Formula  Space group  Case  Theory  Remark  Result  experiment
Sn2S3Se  -  sheet  HSE06  -  theoretical Eg^dir 1.978 eV  -
CaSc2S4  Fd-3m, #227  -  PBE  -  mean atomic volume 24.1 Å3/atom  CaSc2S4 (Pnma): volume 20.63 Å³/atom (diffraction)
AlGaIn2Sb4  R3m, #160  -  WC  -  theoretical VBM–CBM gap 0.00 eV  -
Co5PtFeMn  Pmmm, #47  uniaxial strain ∥ [001]: -2.4%  PBEsol  doubtful  net magnetization 1.45 μB/atom  -
CdCTe2  R3m, #160  -  LDA  doubtful: it includes the strain energy of another functional's geometry  E_form 0.83 eV atom⁻¹  -
TiSi2GeO8  P-1, #2  at 4 GPa  GW (G0W0@PBEsol)  -  theoretical VBM–CBM gap 3.97 eV  -
NbMoN2  P-6m2  on the lattice of WMoN2  PBEsol  -  mean NN distance 2.163 angstrom; mean bond length between the Nb site and its 6 nearest neighbours 2.187 angstrom  -
Sn2GeSeTe2  P3m1  -  r2SCAN  -  E_form -0.22 eV atom⁻¹  -
NiO8Cl2  -  two-dimensional (2D) nanosheet  HSEsol  -  CBM depth below vacuum 4.62 eV  -
LaKO2  R-3m, #166  +2.4% (10-10) biaxial strain  LDA  -  strain perpendicular to the (10-10) plane -1.389 %  -
Cu10LaSr  P6/mmm, #191  -  PBE  -  E_form -0.11 eV atom⁻¹  -
CoCrGe2  P21  -  PBE  -  net magnetization 0.22 μB/atom  -